Calculated properties

NbTe$_{4}$ (niobium tetratelluride) [No. 124], under biaxial strain of +0.75% in the (100) plane
functional: DFT (r2SCAN)
average volume per atom: 30.6 Å^3/atom
measured: unstrained NbTe4 (P4/mcc): volume 28.88 Å³/atom (diffraction)

Y$_{2}$FeC [No. 71], ferromagnetic configuration
functional: AM05
calculated band gap: 0.00 eV

SrSc$_{2}$S$_{4}$ [No. 97], constrained to the SrAl$_{2}$S$_{4}$ lattice
functional: MVS
directionally averaged hole effective mass (harmonic mean): 2.023 m_0

orthorhombic cesium lead tribromide [No. 62]
functional: PBEsol+D3(BJ)
calculated E$_{g}$^dir: 2.859 eV